* BaRhAl4 (Pmma): r2SCAN (remark: metallic, and in good metals electrons carry most of the heat) Pugh's ductility index (B/G) 1.47, longitudinal elastic wave velocity (vl) 4.98 km s⁻¹, transverse acoustic velocity 2.98 km s⁻¹, Debye-averaged speed of sound 3.29 km s⁻¹, θ_Debye 352 K, κL,min 0.79 W/(m·K)
* Fe4NbPt (F-43m, cubic): r2SCAN (remark: metallic, and in good metals electrons carry most of the heat) Pugh's ductility index (B/G) 2.02, longitudinal elastic wave velocity (vl) 5.56 km s⁻¹, transverse acoustic velocity 3.04 km s⁻¹, Debye-averaged speed of sound 3.39 km s⁻¹, θ_Debye 427 K, κL,min 1.2 W/(m·K)
* low-temperature tetragonal NiO4Pr2: r²SCAN+U Pugh's ductility index (B/G) 2.83, longitudinal elastic wave velocity (vl) 5.40 km s⁻¹, transverse acoustic velocity 2.65 km s⁻¹, Debye-averaged speed of sound 2.97 km s⁻¹, θ_Debye 373 K, κL,min 1.1 W/(m·K)
* LaMgInBi3 (P21/m): r²SCAN+rVV10 (remark: metallic, and in good metals electrons carry most of the heat) Pugh's ductility index (B/G) 2.14, longitudinal elastic wave velocity (vl) 2.79 km s⁻¹, transverse acoustic velocity 1.49 km s⁻¹, Debye-averaged speed of sound 1.67 km s⁻¹, θ_Debye 158 K, κL,min 0.33 W/(m·K)
* CoMn3P2 (Pmc21, orthorhombic): r2SCAN (remark: metallic, and in good metals electrons carry most of the heat) Pugh's ductility index (B/G) 1.57, longitudinal elastic wave velocity (vl) 6.78 km s⁻¹, transverse acoustic velocity 3.98 km s⁻¹, Debye-averaged speed of sound 4.41 km s⁻¹, θ_Debye 577 K, κL,min 1.6 W/(m·K)
* N2NiZr2 (I4/mmm, tetragonal): r2SCAN (remark: metallic, and in good metals electrons carry most of the heat) Pugh's ductility index (B/G) 1.73, longitudinal elastic wave velocity (vl) 7.58 km s⁻¹, transverse acoustic velocity 4.33 km s⁻¹, Debye-averaged speed of sound 4.81 km s⁻¹, θ_Debye 624 K, κL,min 1.7 W/(m·K)
* CoTi2 (I4/mmm, tetragonal): r2SCAN (remark: metallic, and in good metals electrons carry most of the heat) Pugh's ductility index (B/G) 1.76, longitudinal elastic wave velocity (vl) 6.40 km s⁻¹, transverse acoustic velocity 3.64 km s⁻¹, Debye-averaged speed of sound 4.05 km s⁻¹, θ_Debye 495 K, κL,min 1.3 W/(m·K) [lab value: CoTi2 (Fd-3m): Debye temperature = 392 K (calorimetric, low-temperature heat capacity)]
* CrSe6Sn3 (R3, rhombohedral): r²SCAN+rVV10 (remark: metallic, and in good metals electrons carry most of the heat) Pugh's ductility index (B/G) 3.03, longitudinal elastic wave velocity (vl) 3.80 km s⁻¹, transverse acoustic velocity 1.82 km s⁻¹, Debye-averaged speed of sound 2.05 km s⁻¹, θ_Debye 207 K, κL,min 0.48 W/(m·K)
* TiAg3 (P4/nmm): r2SCAN (remark: metallic, and in good metals electrons carry most of the heat) Pugh's ductility index (B/G) 3.01, longitudinal elastic wave velocity (vl) 4.18 km s⁻¹, transverse acoustic velocity 2.00 km s⁻¹, Debye-averaged speed of sound 2.25 km s⁻¹, θ_Debye 260 K, κL,min 0.68 W/(m·K)
* Ni2PtCu (I4/mmm): r2SCAN (remark: metallic, and in good metals electrons carry most of the heat) Pugh's ductility index (B/G) 2.66, longitudinal elastic wave velocity (vl) 4.97 km s⁻¹, transverse acoustic velocity 2.49 km s⁻¹, Debye-averaged speed of sound 2.79 km s⁻¹, θ_Debye 362 K, κL,min 1.1 W/(m·K)
* MgHg3Te4 (Pmn21): r²SCAN+rVV10 Pugh's ductility index (B/G) 3.32, longitudinal elastic wave velocity (vl) 2.91 km s⁻¹, transverse acoustic velocity 1.35 km s⁻¹, Debye-averaged speed of sound 1.52 km s⁻¹, θ_Debye 139 K, κL,min 0.30 W/(m·K)
* CoCrIr6 (P4/mmm, tetragonal): r2SCAN (remark: metallic, and in good metals electrons carry most of the heat) Pugh's ductility index (B/G) 1.58, longitudinal elastic wave velocity (vl) 5.47 km s⁻¹, transverse acoustic velocity 3.20 km s⁻¹, Debye-averaged speed of sound 3.55 km s⁻¹, θ_Debye 442 K, κL,min 1.2 W/(m·K)
* Y2NiAu3Ga4 (P-4m2): r2SCAN (remark: metallic, and in good metals electrons carry most of the heat) Pugh's ductility index (B/G) 3.61, longitudinal elastic wave velocity (vl) 3.96 km s⁻¹, transverse acoustic velocity 1.78 km s⁻¹, Debye-averaged speed of sound 2.01 km s⁻¹, θ_Debye 225 K, κL,min 0.59 W/(m·K)
* Pd2SbTe (P-6m2, hexagonal): r2SCAN (remark: metallic, and in good metals electrons carry most of the heat) Pugh's ductility index (B/G) 3.79, longitudinal elastic wave velocity (vl) 4.03 km s⁻¹, transverse acoustic velocity 1.78 km s⁻¹, Debye-averaged speed of sound 2.01 km s⁻¹, θ_Debye 216 K, κL,min 0.55 W/(m·K)
* TaRh2Pd (P4/mmm): r2SCAN (remark: metallic, and in good metals electrons carry most of the heat) Pugh's ductility index (B/G) 2.07, longitudinal elastic wave velocity (vl) 5.60 km s⁻¹, transverse acoustic velocity 3.03 km s⁻¹, Debye-averaged speed of sound 3.38 km s⁻¹, θ_Debye 412 K, κL,min 1.1 W/(m·K)
* AlAsBa2Pd6 (R-3m, rhombohedral): r2SCAN (remark: metallic, and in good metals electrons carry most of the heat) Pugh's ductility index (B/G) 3.95, longitudinal elastic wave velocity (vl) 3.87 km s⁻¹, transverse acoustic velocity 1.68 km s⁻¹, Debye-averaged speed of sound 1.90 km s⁻¹, θ_Debye 202 K, κL,min 0.51 W/(m·K)